Formula; Space group; Case; experiment; Method; Remark; Result
Pt7Ni2; P-31m; biaxially strained by +2.4% in the (11-20) plane, cell otherwise fixed; -; HSE12s; -; "average DOS within approximately ±0.2 eV of the Fermi level 0.437 states/eV per atom; spin polarisation near the Fermi level -32.46 %; largest local spin magnetic moment μ_spin 1.667 Bohr magnetons"
Hf2ZrVN4; P4mm; -; -; PBEsol; not the ground state; "average DOS within approximately ±0.2 eV of the Fermi level 0.498 states/eV per atom; spin polarisation near the Fermi level 25.65 %; G_Hill 150.8 GPa; Hill-averaged Young's modulus 379.3 GPa; elastic constant C11 464.2 GPa; elastic constant C12 221.8 GPa"
HfWGeSi3; P4mm; -; -; r2SCAN; -; "average DOS within approximately ±0.2 eV of the Fermi level 0.247 states/eV per atom; orientationally averaged unscreened plasma frequency 4.921 eV; ω_p (basal plane) 5.514 eV; ħω_p,c 3.441 eV; product of resistivity and electron mean free path, averaged over directions 16.15 10⁻¹⁶ Ω m²; resistivity–mean free path product in the basal plane 12.96 10⁻¹⁶ Ω m²"
V2S3Se; Pm; -; -; rVV10; -; "average DOS within approximately ±0.2 eV of the Fermi level 0.486 states/eV per atom; spin polarisation near the Fermi level -63.04 %; largest local spin magnetic moment μ_spin 0.810 Bohr magnetons"
Heusler TiFe2Sn; Fm-3m; +5.4% shear strain between [001] and [110]; -; PBEsol; -; "average DOS within approximately ±0.2 eV of the Fermi level 0.260 states/eV per atom; mean Fermi velocity ⟨v_F⟩ 1.568 10⁵ m/s; strain energy 14.37 meV per atom; stress in shear 6.428 GPa"
LaPtP; P63/mmc; -; -; mBEEF; -; average DOS within approximately ±0.2 eV of the Fermi level 0.338 states/eV per atom
Ti3Zr; Pmm2; -; -; HSE06; -; "average DOS within approximately ±0.2 eV of the Fermi level 0.607 states/eV per atom; mean Fermi velocity ⟨v_F⟩ 4.111 10⁵ m/s"
D03 Fe3Ge; -; biaxially strained by +3% in the (110) plane; unstrained Fe3Ge (Pm-3m): ordered moment 2.2 μB (for Fe, magnetization and Mossbauer spectroscopy); PBEsol; -; "average DOS within approximately ±0.2 eV of the Fermi level 0.805 states/eV per atom; mean Fermi velocity ⟨v_F⟩ 2.856 10⁵ m/s; spin polarisation near the Fermi level -22.53 %; largest local spin magnetic moment μ_spin 2.578 Bohr magnetons; strain energy 23.08 meV per atom; average in-plane stress (tensile positive) 9.953 GPa"